Computed values

| compound | space group | case | experimental value | method | remark | result |
|---|---|---|---|---|---|---|
| CuAu-ordered InGaP2 | P-4m2 | - | - | GFN1-xTB (tight binding) | - | bulk modulus B0 73 GPa |
| orthorhombic HfGeO4 | Cmmm | (100) face, 9.7 Å thin film | - | MACE-MPA-0 (machine-learned potential) | - | surface energy 0.8 J/m2 |
| monoclinic LaTaO4 | P2/c | (010) face, 11.3 Å thin film | - | vdW-DF-C09 | - | VBM depth below vacuum 6.7 eV |
| monoclinic CdMnCl4 | P2/m | isolated sheet, number of layers: 2 | - | rev-vdW-DF2 | - | energy of cleavage 0.2 J/m2 |
| tetragonal AgCuIn4 | I422 | (100) face, 10.3 Å thin film | - | vdW-DF-cx | - | density of states within about 0.2 eV of the Fermi energy 0.490 states/eV per atom |
| orthorhombic CsPbBr3 | Pnma | (010) face, 9.1 Å thin film | - | HSE06 hybrid DFT | - | calculated Eg (direct) 4.131 eV |
| layered hexagonal ScN | - | (11-20) face, 5.5 Å thin film | bulk ScN (Fm-3m): band gap 0.9 eV | HSE03 | - | calculated bandgap energy 1.7 eV |
| YAlO3 | Pnma | (100) surface, 8.0 Å film | - | HSE06@PBE | - | calculated Eg (direct) 5.157 eV |
| trigonal Sn3C2Ge | P3m1 | - | - | r2SCAN meta-GGA | - | density of states within about 0.2 eV of the Fermi energy 0.244 states/eV per atom |
| monoclinic InGa2Al2As4P | Cm | - | - | r2SCAN meta-GGA | doubtful: it includes the strain energy of another functional's geometry | formation energy from the elements -0.5 eV atom⁻¹ |
| SiS2-type BeBr2 | - | neutral Br self-interstitial, 30-site supercell | - | r2SCAN meta-GGA | - | total spin moment per cell 1 Bohr magnetons; highest spin magnetic moment among all atomic sites 0.349 Bohr magnetons |
| monoclinic InBiSbAsSeTe5 | Pm | - | - | DFT-LDA | - | calculated bandgap energy 0.0 eV |
| orthorhombic NbPt2 | Immm | - | volume 15.60 Å³/atom (diffraction) | GGA-PBE | - | mean atomic volume 16 Å³ per atom |
| fluorite-type CoSi2 | Fm-3m | (111) surface, 12.3 Å film | CoSi2 (Fm-3m): work function 4.55 eV (polycrystal) | optB88-vdW | - | E_vac − EF 5.2 eV |
| rhombohedral Mg3Zn2O5 | R-3m | neutral missing Mg atom (site 2 of 2), 40-site supercell | - | GGA-PBE | - | total spin moment per cell 1.998 Bohr magnetons; highest spin magnetic moment among all atomic sites 0.245 Bohr magnetons |
| rhombohedral Au5Sn | R32 | neutral antisite Sn on the Au sublattice (next to 9 Au and 3 Sn), 24-site supercell | - | GGA-PBE | doubtful | density of states within about 0.4 eV of the Fermi energy 0.288 states/eV per atom |
| tetragonal AuCuAl4 | I422 | neutral antisite Cu on the Al sublattice, 24-atom cell, chemical potentials of the pure elements | - | SevenNet-0 (machine-learned potential) | - | E_form 0.0 eV |
| tetragonal PdNiGe | P4/nmm | (001) face, 18.9 Å thin film | - | GGA-PBE | - | E_vac − EF 4.3 eV |
| monoclinic HfZrO4 | P2_1/m | (010) face, 5.4 Å thin film | - | HSE06@PBE | - | calculated bandgap energy 4.7 eV |
| trigonal TiTaAlC | P-3m1 | (11-20) face, 7.7 Å thin film | - | r2SCAN meta-GGA | - | density of states within about 0.2 eV of the Fermi energy 0.539 states/eV per atom |
| trigonal Sc2Ge2S5 | P-3m1 | - | - | DFT-LDA | - | formation energy from the elements -1.3 eV atom⁻¹ |
| antifluorite Mg2Ge | - | In on the Ge site, substituted fraction x = 1/8 | - | r2SCAN meta-GGA | - | lattice parameter a 6.409 Å; ⟨d⟩ from the doped site to its 8 NNs 2.814 Å; ΔV/V (per-atom volumes) 2.654 % |
| CdCu3S4 | P3m1 | neutral S vacancy (site 4 of 4), 32-atom cell, from the pure elements | - | PET-OMAD-S (machine-learned potential) | - | E_form 0.9 eV |
| Hf3SSe5 | P3m1 | neutral Se vacancy (site 4 of 5), 36-atom cell, from the pure elements | - | PET-OMat-S+D3(BJ) (machine-learned potential) | - | E_form 3.6 eV |
| ThPd | Pnma | - | a = 7.249, b = 4.571, c = 5.856 Å (diffraction, on the paper's own axes) | r2SCAN meta-GGA | - | lattice parameter a 7.307 Å; cell length b 4.577 Å; c lattice constant 5.843 Å |
| Ga8Te3SeS4 | - | sheet | - | GLLB-SC | - | calculated bandgap energy 2.1 eV |
| Hf4Se3S5 | - | isolated sheet | - | WC | doubtful: it includes the strain energy of another functional's geometry | mixing enthalpy ΔH_mix with respect to HfSe2 and HfS2 in the same 2D structure 0.691 meV atom⁻¹ |
| tetragonal SrAuSi3 | I4mm | Cd on the Au site, (001) biaxial strain ε∥ = +0.75% (ordered-cell indexing), 1 of 9 sublattice sites | - | GGA-PBEsol | - | lattice parameter a 4.413 Å; c lattice constant 9.836 Å; ⟨d⟩ from the doped site to its 5 NNs 2.627 Å; ΔV/V (per-atom volumes) 0.526 % |
| rhombohedral Sc2AlInO6 | R3 | - | - | MACE-MPA-0 (machine-learned potential) | - | mean atomic volume 11 Å³ per atom |
| rhombohedral In2Al2AsSb3 | R3m | Pb on the In site (site 1 of 2), substituted fraction x = 1/8 | - | DFT-LDA | - | density of states within about 0.4 eV of the Fermi energy 0.120 states/eV per atom |
| half-Heusler ScNiSb | F-43m | neutral antisite Sc on the Ni sublattice, 24-atom cell, chemical potentials of the pure elements | - | PET-OMat-S (machine-learned potential) | - | E_form 4.2 eV |
| epsilon-FeSi-type NiSi | - | (001) face, 8.9 Å thin film | NiSi (Pnma): work function 4.82 eV | GGA-PBE | - | E_vac − EF 4.7 eV |